According to DFT (r2SCAN), Ru6Al5As (Immm) has a cell volume per atom of 13.3 A^3/atom.
At the DFT (r2SCAN) level, Ba2Mg3In4 (Cmce) shows a cell volume per atom of 29.7 A^3/atom.
According to r2SCAN+rVV10, UHfTe4 (P2/m) has a cell volume per atom of 33.9 A^3/atom.
According to DFT (r2SCAN), Ni6RhZn (Fmmm) has a cell volume per atom of 11.3 A^3/atom.
According to r2SCAN+rVV10, Ba2Pt4InBi3 (P-4m2) has a cell volume per atom of 25.5 A^3/atom.
At the DFT (r2SCAN) level, Zr2Pt4Zn3 (C2/m) shows a cell volume per atom of 16.0 A^3/atom.
According to r2SCAN+rVV10, LaCuSnTeSe2 (Cmcm) has a cell volume per atom of 27.5 A^3/atom.
According to DFT (r2SCAN), Fe2Rh5Pt5 (C2/m) has a cell volume per atom of 14.2 A^3/atom.
At the r2SCAN+U level, K2NpO2Br4 (C2/m) shows a cell volume per atom of 29.4 A^3/atom.
At the r2SCAN+rVV10 level, Rb2PbTeS (P21/m) shows a cell volume per atom of 41.4 A^3/atom.
At the r2SCAN+rVV10 level, C10H13ClN4O3 (P-1) shows a cell volume per atom of 8.7 A^3/atom.
At the DFT (r2SCAN) level, Mg2CuAu (Fm-3m) shows a cell volume per atom of 16.3 A^3/atom.
According to DFT (r2SCAN), V9Mo2 (C2/m) has a cell volume per atom of 13.7 A^3/atom.
According to DFT (r2SCAN), PdAu3Al2 (C2/m) has a cell volume per atom of 16.2 A^3/atom.
According to r2SCAN+rVV10, C7H6K3N3O4PbS3 (P21/m) has a cell volume per atom of 15.6 A^3/atom.
According to DFT (r2SCAN), Sc3Mg2Ag3 (Immm) has a cell volume per atom of 20.5 A^3/atom.
At the r2SCAN+rVV10 level, K3Gd(C2O4)3·3H2O (P-1) shows a cell volume per atom of 11.7 A^3/atom.
According to DFT (r2SCAN), Ca4AgCd3 (R-3m) has a cell volume per atom of 27.1 A^3/atom.
According to r2SCAN+rVV10, CsMnSb (P4/nmm) has a cell volume per atom of 33.2 A^3/atom.
According to r2SCAN+rVV10, C3H10NO3P (P21) has a cell volume per atom of 8.2 A^3/atom. Measurements on it find a volume of 8.53 Å³/atom (150 K, diffraction).
According to DFT (r2SCAN), Mg2RhIr5B2 (P4/mbm) has a cell volume per atom of 13.2 A^3/atom.
At the DFT (r2SCAN) level, MnPd3Zn4 (P4/mmm) shows a cell volume per atom of 14.0 A^3/atom.
At the r2SCAN+rVV10 level, CH3NH3C4H5O6 (P1) shows a cell volume per atom of 8.2 A^3/atom. In experiments on it, the volume is 8.62 Å³/atom (120 K, diffraction).
At the DFT (r2SCAN) level, Sc2MgGa (P4/mmm) shows a cell volume per atom of 20.7 A^3/atom.
At the DFT (r2SCAN) level, Fe3Ir (P63/mmc) shows a cell volume per atom of 12.6 A^3/atom.
According to r2SCAN+U+rVV10, TlBaFe2Cl8 (C2/m) has a cell volume per atom of 29.5 A^3/atom.
At the DFT (r2SCAN) level, Na2BiAtO6 (P21/c) shows a cell volume per atom of 13.3 A^3/atom.
At the r2SCAN+rVV10 level, CsScTeSe (R3m) shows a cell volume per atom of 31.9 A^3/atom.
At the DFT (r2SCAN) level, ZrTa2Al (P4mm) shows a cell volume per atom of 18.7 A^3/atom.
According to DFT (r2SCAN), Y6As5F (C2/m) has a cell volume per atom of 23.7 A^3/atom.
At the DFT (r2SCAN) level, Ni8Pt (I4/mmm) shows a cell volume per atom of 11.1 A^3/atom.
At the DFT (r2SCAN) level, MgTaPt2 (Pmm2) shows a cell volume per atom of 16.1 A^3/atom.